Calculated properties

HSE06@PBE run on 8H-SiC [P6₃mc, no. 186], P63mc starting geometry (form 1) finished: theoretical energy gap = 2.71 eV [expt.: band gap = 2.86 eV (8H, indirect, exciton gap)]
HSEsol run on rhombohedral ScCu₃Se₃ [R3̄, no. 148], pressure: 5 GPa finished: theoretical energy gap = 1.57 eV
r2SCAN+rVV10 run on orthorhombic BN [Fmm2, no. 42] finished: theoretical energy gap = 3.88 eV [expt.: BN (hexagonal layered, P63/mmc): band gap = 6.08 eV (two-photon excitation spectroscopy)]
vdW-DF-cx run on tetragonal K₅PH₂ [P4/mmm, no. 123] finished: theoretical energy gap = 0.55 eV
PW91 run on trigonal HfMoN₂ [P3̄m1, no. 164], (101̄0) biaxial strain, ε∥ = -3%, ε⊥ = 0 finished: theoretical energy gap = 0.00 eV
PBE0@PBE run on trigonal W₃MoSSe₇ [P3m1, no. 156], +2% (0001) biaxial strain finished: theoretical energy gap = 1.71 eV
DFT (PBE) run on orthorhombic Hf₂ZrTiN₄ [Cmmm, no. 65], +1.8% shear deformation between [001] and [010] finished: theoretical energy gap = 0.00 eV
hybrid DFT (HSE06) run on BSb [P3m1] finished: theoretical energy gap = 0.00 eV
HSE06@PBE run on Mg2ZnCdO4 [P-4m2], +2% uniaxial strain along [110] finished: theoretical energy gap = 2.94 eV
HSE03 run on trigonal Zn₆S₃Se₂Te [P3m1, no. 156] finished: theoretical energy gap = 0.93 eV
PBE+D3(BJ) run on tetragonal Ba₂SnPbO₆ [P4/mmm, no. 123], (100) biaxial strain, ε∥ = -3%, ε⊥ = 0 finished: theoretical energy gap = 0.16 eV
DFT (LDA) run on GeSi7 [P-43m] finished: theoretical energy gap = 0.39 eV
HSEsol run on trigonal InGa₃Te₄ [P3m1, no. 156] (remark: doubtful: the step to a band edge, which was taken from another method's bands, may not hold here) finished: theoretical energy gap = 0.74 eV
HSE03 run on CdCoF4 [Cmmm], spins ferromagnetic finished: theoretical energy gap = 3.23 eV
HSE06@PBE run on CuAu-ordered GaAlN₂ [P4̄m2, no. 115] finished: theoretical energy gap = 3.95 eV
DFT (r2SCAN) run on NaCl, pressure: 4 GPa finished: theoretical energy gap = 6.56 eV [expt.: NaCl (NaCl structure, Fm-3m) at ambient pressure: band gap = 8.5 eV (approximate value)]